Calculated properties

ZnGeO3 in R32, No. 155 by MACE-MPA-0 (machine-learned potential) -> atomic volume 10.2 Å3/atom
cuprite (Cu2O), (111) slab, 7.3-Å-thick slab by LDA -> ionization potential 5.30 eV; vs observed: ionisation energy = 5.78 eV ((111) face, 90 K, 6 eV laser photoemission)
TiHf2NbC4 in C2/m, No. 12 by PET-MAD-S 1.6 (machine-learned potential) -> E_form -1.01 eV per atom
Ga2Cu, (110) film, about 10 Å thick by LDA -> DOS within ~0.2 eV of E_F 0.347 states/eV per atom
CsKBr2 in P-3m1, (11-20) surface, 9.4 Å film by PBE+D3(BJ) -> electron affinity 1.67 eV
portlandite CaH2O2, two-dimensional crystal, 3 layers thick by r2SCAN+D3(BJ) -> distance between the outermost atomic planes 13.79 Å, mean interlayer distance 4.784 Å
Mg2SnO4(010) slab in Pbam, No. 55, 14.7-Å-thick slab by PBE (remark: doubtful: it includes the strain energy of another functional's geometry) -> surface formation energy 0.99 J m⁻²
Na2SeO4(010) slab in Fddd, No. 70, 12.9-Å-thick slab by r2SCAN -> ionization potential 7.36 eV
B1 InN, neutral point defect Vac_N, 32-atom simulation cell, In-rich chemical potentials by PBEsol+D3(BJ) (remark: doubtful: it includes the strain energy of another functional's geometry) -> E_form 1.51 eV
ordered InAs0.5Sb0.5(11-20) slab in P3m1, No. 156, 6.7-Å-thick slab by HSE06 -> electron affinity 4.06 eV
Cu2Bi2Al2S3Cl8 in P63/m, No. 176, two-dimensional crystal, 1-layer by HSE06 -> electron affinity 4.64 eV
InSe in R3m, No. 160 by PBE -> computed electronic band gap 0.33 eV; vs observed: band gap = 1.35 eV (at an unstated temperature, from exciton peaks in transmission)
KFe2As2 in I4/mmm, (101) surface, 7.1 Å film by r2SCAN (remark: doubtful) -> E_vac − E_F 3.80 eV
CoIr2(0001) slab in P-3m1, No. 164, 6.4-Å-thick slab by PBEsol -> E_vac − E_F 5.57 eV
β-MoSi2(0001) slab in P6222, No. 180, 8.8-Å-thick slab by PBE -> E_vac − E_F 4.16 eV; vs observed: MoSi2 (I4/mmm): work function = 4.73 eV
InGaTe2 in R-3m, (11-20) surface, 6.4 Å film by r2SCAN -> DOS within ~0.2 eV of E_F 0.245 states/eV per atom
HfPtS4 in P2/m, No. 10, two-dimensional crystal, 1-layer by r2SCAN+D3(BJ) -> lattice parameter a 3.581 Å, unit-cell parameter b 5.940 Å
CdCr2S4 in I41/amd, No. 141, point defect Bi_Cd, on 1 of 4 sublattice sites by LDA -> substitutional energy 1.81 eV
CaZnCu4O6 in Pmm2, No. 25 by optB88-vdW -> DOS within ~0.4 eV of E_F 0.339 states/eV per atom, alloy formation enthalpy from the Pmmn parent compounds CaCu2O3 and ZnCu2O3 6.000 meV atom⁻¹
Mo3Ag2(100) slab in C2/m, No. 12, 13.6-Å-thick slab by rev-vdW-DF2 -> DOS within ~0.2 eV of E_F 0.705 states/eV per atom
chalcopyrite CuTlSe2(110) slab, 4.1-Å-thick slab by revPBE -> electron affinity 4.43 eV
ZrTiGe2Si2 in F222, (110) surface, 8.8 Å film by PBEsol (remark: doubtful: it includes the strain energy of another functional's geometry) -> surface formation energy 2.02 J m⁻²
TiPtSi in Pnma, (001) surface, 7.4 Å film by PBE -> E_vac − E_F 4.23 eV
YF3 in Pnma, No. 62, point defect Ti_Y, 25% Ti doping by PBE -> lattice parameter a 6.016 Å, unit-cell parameter b 6.815 Å, c lattice constant 4.780 Å, average distance from the impurity site to the 8 nearest atoms 2.149 Å, relative variation of the volume per atom -5.168 %